Computed values

1. C15 TaCo₂, isolated Au solute atom: DFT (r2SCAN) (remark: it replaces Ta) heat of solution at saturation -0.30 eV, change of volume -1.0 Å³ per solute atom
2. triclinic AuSb₂F₁₂ (P-1), (001)-oriented surface, terminated by F over F and SbF, from the bulk band edges: r²SCAN+rVV10 electron affinity 8.01 eV
3. 2H-MoS2 (P63/mmc), Cr on Mo's site: r²SCAN+rVV10 with HSE06 band edges unpaired electrons (charge 0) 0.00, unpaired electrons (charge -1) 1
4. rhombohedral In₃Se₄ (R-3m), neutral Se monovacancy (V_Se), 6c position, (x, y, z) = (0, 0, 0.13), selenium-rich environment: r²SCAN+rVV10 unrelaxed formation energy 2.62 eV
5. orthorhombic IrSbS (Pca2₁), (010)-oriented surface, terminated by S over Ir: DFT (r2SCAN) surface energy 0.88 J/m²
6. tetragonal Sr₂CuGe₂O₇ (P-42₁m), (110)-oriented surface, terminated by GeO over 2 O, from the bulk band edges: hybrid DFT (HSE06) electron affinity 3.05 eV
7. tetragonal Sr₄Hf₃O₁₀ (I4/mmm), (001)-oriented surface, terminated by O over Sr: DFT (r2SCAN) empty surface states below conduction bottom 0.34 eV, tensile surface stress averaged over directions 1.5 N/m
8. trigonal magnesium aluminate (MgAl₂O₄) (P3m1), (11-20)-oriented surface, terminated by a half layer of AlO₂ over MgAlO₂, from the bulk band edges: hybrid DFT (HSE06) electron affinity 0.73 eV
9. α-copper(II) orthovanadate, (011)-oriented surface, terminated by Cu over O: DFT (r2SCAN) moment within spheres of topmost atoms (Cu) 0.55 μB
10. ZrGa2-type TiAl₂, one aluminum and one titanium atom with their lattice sites swapped, charge: 0: DFT (r2SCAN) energy to exchange two nearby atoms 1.60 eV
11. trigonal HfMnSb₂ (P-3m1), isolated V solute atom: DFT (r2SCAN) (remark: it replaces Mn) heat of solution at saturation -0.03 eV, change of volume -0.7 Å³ per solute atom, solute moment 2.3 μB
12. orthorhombic BiAsS₃ (Pnma): r²SCAN+rVV10 nearest neighbours (As–S) 2.32 Å, nearest neighbours (Bi–S) 2.64 Å
13. GdAl22O34 (P-1), (001) surface, ending in half a plane of GdO2 over 2 Al: DFT (r2SCAN) mean surface energy 0.93 J/m², mean tensile surface stress averaged over directions 0.1 N/m
14. gamma-tellurium dioxide, Li in an interstitial position (Liᵢ): r²SCAN with HSE06 band edges (remark: further charges may be stable) unpaired electrons (charge +1) 0.00, unpaired electrons (charge 0) 1
15. orthorhombic tantalum(V) nitride (Ta₃N₅) (Cmcm), Li in an interstitial position (Liᵢ): hybrid DFT (HSE06) transition level above valence band (+1/0) 2.24 eV, transition level below conduction band (+1/0) 0.00 eV
16. L12 TiPt₃, (100)-oriented surface, terminated by a half layer of Pt over TiPt: DFT (r2SCAN) work function 4.87 eV; vs experiment: TiPt3 (Pm-3m): work function 5.02 eV (single crystal, (111) face, ultraviolet photoelectron spectroscopy)
17. cubic Zn₄TeSe₃ (P-43m), neutral Se monovacancy (V_Se), μ_Se at the Se-rich limit: r²SCAN+rVV10 formation energy 3.74 eV
18. orthorhombic Ba₂Si₅N₈ (Pmn2₁), (001)-oriented surface, terminated by Si over Ba, from the bulk band edges: hybrid DFT (HSE06) electron affinity -0.41 eV
19. Y4C7 (P21/c), Y vacancy, site 4e at 0.05 0.16 0.16: r²SCAN with HSE06 band edges (remark: further charges may be stable) unpaired electrons (charge -2) 1
20. oP10-chromium tetraboride, dilute Cr-site Sr (Sr_Cr): DFT (r2SCAN) (remark: with a chemical potential of -1.36 eV for the replaced atom) heat of solution from its element 10.09 eV
21. hexagonal TmFe₄B (P6/mmm), (10-11)-oriented surface, terminated by a half layer of Tm over Fe: DFT (r2SCAN) surface energy 2.34 J/m²
22. monoclinic Sr₂Hf₃O₈ (C2/m), (100)-oriented surface, terminated by Sr over 4 O: DFT (r2SCAN) outer atoms move out from slab middle (Sr) -0.34 Å
23. rhombohedral TiNb₃O₆ (R-3), (21-34)-oriented surface, terminated by TiNb₃O₆ over TiNb₃O₆, from the bulk band edges: r²SCAN+U electron affinity 3.21 eV
24. monoclinic silver carbonate (Ag₂CO₃) (P2₁/m), (10-1)-oriented surface, terminated by 2 O over C: DFT (r2SCAN) filled surface states above valence top 0.23 eV, tensile surface stress averaged over directions 0.5 N/m
25. monoclinic Ti₂MoC₂ (C2/m), (010)-oriented surface, terminated by Ti₂MoC₂ over Ti₂MoC₂: DFT (r2SCAN) surface energy 1.93 J/m²
26. CaRh₀.₂₅Ru₀.₇₅O₃ (Pnma), random substitutional alloy: DFT (r2SCAN) mean sizes of spin moments in atomic spheres (Ru) 1.22 μB, mean sizes of spin moments in atomic spheres (Rh) 0.19 μB, mean sizes of spin moments in atomic spheres (O) 0.15 μB
27. monoclinic C₁₆H₁₂CoN₆S₂ (C2/c), (100)-oriented surface, terminated by a half layer of H over H, C, C, H, C, C, a half layer of H and C, from the bulk band edges: hybrid DFT (HSE06) ionization energy 5.14 eV
28. AgNiF3 (Cmcm), (010) surface, ending in Ag over 2 F, from the bulk band edges: hybrid DFT (HSE06) ionization energy 6.05 eV
29. Ag₀.₁₂₅Cd₀.₈₇₅S (P6₃mc), random substitutional alloy: r²SCAN+rVV10 volume 24.7 Å³ per atom
30. rhombohedral Sr₂Ca(PO₄)₂ (R-3m), (0001)-oriented surface, terminated by Sr over 3 O, from the bulk band edges: DFT (r2SCAN) ionization energy 4.28 eV
31. cubic Y₃ScO₆ (Ia-3), Sc monovacancy (V_Sc): r²SCAN with HSE06 band edges unpaired electrons (charge +1) 0.00, unpaired electrons (charge 0) 1, unpaired electrons (charge -1) 0.00, unpaired electrons (charge -2) 1, unpaired electrons (charge -3) 0.00
32. Sc2Te3 (C2/m), (131) surface, ending in Sc2Te3 over Sc2Te3: r²SCAN+rVV10 tensile surface stress averaged over directions 0.7 N/m